First-principles data

Formula & Symmetry & Case & Theory & Result & experiment \\
\hline
monoclinic PdNiCuAg & Cm & - & SevenNet-l3i5 (machine-learned potential) & lowest q = 0 optical phonon frequency ν$_{opt}$ (minus sign if imaginary) 91.10 1/cm & - \\
CrSi2 & P6422 & +2.4% uniaxial strain along [0001] & r2SCAN meta-GGA & lowest q = 0 optical phonon frequency ν$_{opt}$ (minus sign if imaginary) 209.1 1/cm & - \\
hexagonal V$_{2}$SiN$_{2}$S$_{2}$ & P$\bar{6}$m2 & ε$_{biax}$ = -2.4% in the (0001) plane, all other strains zero & MACE-MPA-0 (machine-learned potential) & lowest q = 0 optical phonon frequency ν$_{opt}$ (minus sign if imaginary) 54.04 1/cm & - \\
monoclinic Co$_{3}$RuSiGe & Pm & - & SevenNet-0 (machine-learned potential) & lowest q = 0 optical phonon frequency ν$_{opt}$ (minus sign if imaginary) 64.25 1/cm & - \\
trigonal ordered Ga$_{0.5}$Al$_{0.5}$N & P3m1 & +3% axial strain in the [0001] direction & DFT (PBEsol) & lowest q = 0 optical phonon frequency ν$_{opt}$ (minus sign if imaginary) 179.0 1/cm; average high-frequency dielectric constant 5.228; direction-averaged n(0) 2.286; double refraction (n$_{e}$ − n$_{o}$) 0.070 & Ga0.5Al0.5N (alloy, P63mc): electronic permittivity = 4.4 (film, in the basal plane, infrared ellipsometry) \\
tetragonal SnBi & I$\bar{4}$m2 & (100)-plane biaxial strain: +3.6% & DFT (PBEsol) & lowest q = 0 optical phonon frequency ν$_{opt}$ (minus sign if imaginary) 16.68 1/cm & - \\
cubic ordered LiMg$_{0.5}$Cd$_{0.5}$ & Fm$\bar{3}$m & - & DFT (PBEsol) & lowest q = 0 optical phonon frequency ν$_{opt}$ (minus sign if imaginary) 155.4 1/cm & - \\
tetragonal Ta$_{6}$RhPt & P4/mmm & - & PET-MAD-S 1.6 (machine-learned potential) & lowest q = 0 optical phonon frequency ν$_{opt}$ (minus sign if imaginary) 56.52 1/cm & - \\
monoclinic ordered Si$_{0.75}$Sn$_{0.25}$ & Cm & same cell size and shape as Ga$_{3}$Sn & MACE-MPA-0 (machine-learned potential) & lowest q = 0 optical phonon frequency ν$_{opt}$ (minus sign if imaginary) 74.47 1/cm & - \\
WC-type NbN & - & (0001)-plane biaxial strain: -2.4% & MACE-MPA-0 (machine-learned potential) & lowest q = 0 optical phonon frequency ν$_{opt}$ (minus sign if imaginary) 538.2 1/cm & - \\
monoclinic PtPd$_{3}$Ge$_{2}$Si$_{2}$ & Pm & - & PET-MAD-S 1.6 (machine-learned potential) & lowest q = 0 optical phonon frequency ν$_{opt}$ (minus sign if imaginary) 67.07 1/cm & - \\
orthorhombic SnGe$_{2}$SiO$_{8}$ & Pmmm & - & DFT (PBE) & lowest q = 0 optical phonon frequency ν$_{opt}$ (minus sign if imaginary) 95.38 1/cm & - \\